Simulation summary

linear response in r2SCAN run on tetragonal ZrTaN [P4/nmm] finished: electron-phonon coupling constant λ (r2SCAN) = 0.52
r2SCAN+rVV10 run on rhombohedral TlScSe2 [R-3m] finished: average volume per atom = 25.6 Å³ per atom
Eliashberg theory (on r2SCAN's linear response, with PBEsol's spin-orbit correction) run on HfTi3C4 [R-3m], spin-orbit: if heavy finished: isotropic Migdal–Eliashberg critical temperature = 0.0 K, superconducting transition temperature from anisotropic Eliashberg theory in r2SCAN, including any correction for spin-orbit coupling = 0.0 K, electron-phonon coupling constant λ = 0.21, logarithmic average phonon frequency ω_log in r2SCAN, including any spin-orbit correction = 45.9 meV, Sommerfeld coefficient γ (r2SCAN, SOC-corrected where applicable) = 2.78 mJ/(mol K²), electron–phonon coupling constant times mean square phonon energy (r2SCAN, including any spin–orbit correction) = 630 meV²
r2SCAN run on SiO2 [I-42d] finished: average volume per atom = 14.9 Å³ per atom; vs experimental value: SiO2 (P3121): volume = 12.58 Å³/atom (diffraction)
the Boltzmann equation for a metal (on r2SCAN's electron-phonon coupling, with PBEsol's spin-orbit correction) run on tetragonal BaIr2B2 [I4/mmm] finished: electron λ_mfp(300 K) = 11.2 nm, electron-phonon resistivity ρe-ph at T = 300 K = 28.66 μΩ cm, line resistivity at 8 nm linewidth and 300 K (square cross-section, r2SCAN with any spin-orbit coupling correction) = 44.5 μΩ cm, Drude relaxation time at 300 K (r2SCAN, with any spin-orbit correction) = 17.8 fs, maximum-to-minimum directional resistivity ratio from r2SCAN with any spin-orbit coupling correction = 1.79, electrical resistivity due to phonon scattering at 300 K in the direction of highest conductivity (r²SCAN plus any spin-orbit coupling correction) = 24.45 μΩ cm
phonons at Γ and the response to a field (r2SCAN+rVV10) run on zinc-blende CdTe [F-43m] finished: DC dielectric constant specified in the AMSET settings = 10.4, ħω_po = 21 meV
r2SCAN+U, with HSE06's ε∞ run on orthorhombic Sr2Fe2O5 [Ima2] finished: max. k_t² = 0.8 %, maximum piezoelectric voltage constant g33 = 24.0 mV m/N, maximum piezoelectric energy-harvesting FOM (e31,f)²/(ε_0ε_r) = 3.4 GPa, max. thickness-shear k² = 2.2 %
r2SCANh run on monoclinic Na3Bi2(BO3)3 [P2_1/c] finished: static dielectric constant = 17.6
r2SCAN run on (103)-oriented tetragonal Cu5Ag surface [P4/mmm] finished: E_vac − EF = 4.72 eV
PBEsol run on zinc-blende MgTe, temperature: 300 finished: c-axis lattice thermal conductivity at 300 K (BTE, PBEsol) = 10.73 W m⁻¹ K⁻¹
r2SCAN run on orthorhombic RbErZnSe3 [Cmcm] finished: mass density = 5.40 g/cc, energy relative to competing phases = -11 meV per atom
r2SCAN run on monoclinic AlMoO3 [P2_1/m] finished: shear modulus = 81 GPa, E = 204 GPa
PBEsol run on rhombohedral SrSb3O6 [R-3] finished: computed bandgap = 0.00 eV
r2SCAN run on YCo3 [Cmcm] finished: net magnetization = 1.05 Bohr magnetons per atom; vs experimental value: YCo3 (R-3m): saturation moment per atom = 0.38 μB (crystalline, average Co moment)
Boltzmann equation in r2SCAN run on tetragonal Ag2MgGeO4 [I-4] finished: average frequency-normalised phonon linewidth at 300 K (Boltzmann transport, r2SCAN) = 11.15 %
r2SCAN run on BiRhTe [P213] finished: bulk modulus B = 103 GPa
r2SCAN run on CaZr(BO3)2 [R-3] finished: mass density = 3.65 g/cc, energy relative to competing phases = 6 meV per atom, cohesion energy = 6.86 eV per atom
Boltzmann equation in PET-OMat, on a structure that the potential relaxed and DFT didn't run on monoclinic Na2CuFeO4 [P2/m], temperature: 300 finished: mean ratio of phonon linewidth to phonon frequency at 300 K from the Boltzmann equation with MLIP force constants = 12.56 %
r2SCAN+D4 run on monoclinic Sb2AsSe2 [C2/m] finished: average volume per atom = 26.8 Å³ per atom
r2SCAN run on Tb2OSeF2 [P63/m] finished: shear modulus = 55 GPa, E = 140 GPa
Boltzmann equation in r2SCAN+rVV10 run on BiGa2S4 [P4/nnc] finished: coherence fraction κC/(κP + κC) at 300 K from r2SCAN BTE calculations = 4.39 %, ratio of κL in the most conductive direction to that in the least conductive at 300 K (Boltzmann transport, r²SCAN) = 2.17, r2SCAN BTE phonon thermal conductivity κph in the direction of poorest heat conduction at 300 K = 3.48 W m⁻¹ K⁻¹, average frequency-normalised phonon linewidth at 300 K (Boltzmann transport, r2SCAN) = 1.62 %, r2SCAN BTE lattice thermal conductivity at 300 K, averaged over x, y and z = 4.83 W m⁻¹ K⁻¹
r2SCAN run on orthorhombic Mo4N3 [Imm2] finished: bulk modulus B = 356 GPa
r2SCAN run on KNb6Se8 [P-3] finished: bulk modulus B = 84 GPa
r2SCAN+rVV10 run on (001)-oriented tetragonal BeCdSn2Sb4 surface [I-42m] finished: γ_surf = 0.63 J/m^2